At the DFT (PBEsol) level, YNbO<sub>4</sub> (P2<sub>1</sub>) shows a calculated lowest direct bandgap of 2.976 eV. Experimentally, YNbO4 (monoclinic fergusonite, C2/c) has a band gap of 4.56 eV (powder, 300 K, diffuse reflectance).